First-principles data

Ta2TiV2N5 (space group P3m1) | r2SCAN | volume: 9.7 Å3/atom
AuAgCl6 (space group R-3) | PBEsol | volume: 23.8 Å3/atom
MgAg2SnS4 (space group P-42m), -1% equibiaxial strain in (001) | r2SCAN+D3(BJ)-ATM | volume: 23.4 Å3/atom
GdYIr3Ga (space group R3m), at 8 GPa | PET-OMat-S (machine-learned potential) | volume: 17.4 Å3/atom
Hf2InGa (space group P4/mmm) | PBEsol | volume: 19.2 Å3/atom
WTiSi3C5 (space group P3m1), -2.4% uniaxial strain along [11-20] | HSE06 | volume: 11.2 Å3/atom
AuCa (space group Cmcm) | LDA | volume: 26.2 Å3/atom
GaAl2Sb3 (space group P3m1), under 6 GPa | PET-OMAD-S (machine-learned potential) | volume: 26.3 Å3/atom
InGa2Al2As5 (space group I-4m2) | HSE06 | volume: 24.0 Å3/atom
SiGe (space group Pmma), under 3 GPa | GFN1-xTB (tight binding) | volume: 22.3 Å3/atom
tetragonal strontium titanate | r2SCAN | volume: 11.9 Å3/atom; vs lab value: volume 11.84 Å³/atom (diffraction)
Cd2HgZnSe4 (space group I-4) | Stillinger-Weber (force field) | volume: 26.5 Å3/atom